Simulation summary

RbKCd₂P₂ (space group P3̄m1); PET-OMAD-S (machine-learned potential); stiffness matrix element C44 13.76 GPa; Poisson's ratio (Voigt–Reuss–Hill average) 0.229; longitudinal sound velocity vl (polycrystalline) 3.790 km/s; transverse elastic wave velocity in the polycrystal 2.246 km/s; Debye temperature ΘD from the average sound velocity 242.8 K
CrNi₅ (space group P6̄2m); PBEsol+SOC; net magnetization 0.3 Bohr magnetons per atom
In₄NSb₂As (space group Pm); GAM; calculated VBM–CBM gap 0.0 eV
2H-NbS₂ (space group P6₃/mmc), [112̄0] axis strained uniaxially by +3%; revTPSS; electronic DOS in a window of about ±0.2 eV centered on the Fermi energy 0.920 states/eV per atom
InGa4AlN6 (space group P3m1); DFT-PBEsol; transverse elastic wave velocity in the polycrystal 3.993 km/s; Debye temperature ΘD from the average sound velocity 580.5 K
In₂Te₃ (space group I4₁md); DFT-r2SCAN; formation energy from the elements -0.4 eV/atom [measured: In2Te3 (F-43m): formation enthalpy = -191.7 kJ/mol]
TlInBr2Cl (space group P1); DFT-r2SCAN; volume 35 Å^3/atom
B₂NP (space group P3m1), ε_biax = +3% in the (112̄0) plane; DFT-r2SCAN; strain energy 26.06 meV/atom; average in-plane normal stress (+ tensile, − compressive) 14.73 GPa
Mg₂Zn₄S₂Te₃Se (space group C2); optB88-vdW; hole effective mass (harmonic mean over directions) 0.300 m_e
RuPt (space group P4/mmm); optB88-vdW; electronic DOS in a window of about ±0.2 eV centered on the Fermi energy 1.454 states/eV per atom; mean Fermi velocity ⟨vF⟩ 4.527 10⁵ m/s
Y₃B₂ (space group R3̄m); optB88-vdW; volume 23 Å^3/atom
SrBiSbSnO₆ (space group R3); MACE-MPA-0 (machine-learned potential) (remark: doubtful: the cell and its end members may not have kept one structure); excess enthalpy over a mechanical mixture of R3 SrBi₂SnO₆ and R3 SrSb₂SnO₆ 38.26 meV/atom
In₃AlSbAs₃ (space group Pmm2), under 2 GPa; DFT-r2SCAN; lowest Γ-point phonon frequency excluding acoustic modes (imaginary reported as negative) 43.62 cm-1
rock-salt PbSe (space group Fm3̄m); DFT (LDA); bulk modulus 59 GPa [measured: bulk modulus = 54.1 GPa]
HgTe (space group P3₂21), ε_biax = -2% in the (112̄0) plane; DFT-HSE06; lowest Γ-point phonon frequency excluding acoustic modes (imaginary reported as negative) 18.64 cm-1
RbAg₂RhF₆ (space group R3̄); WC; lowest Γ-point phonon frequency excluding acoustic modes (imaginary reported as negative) 60.47 cm-1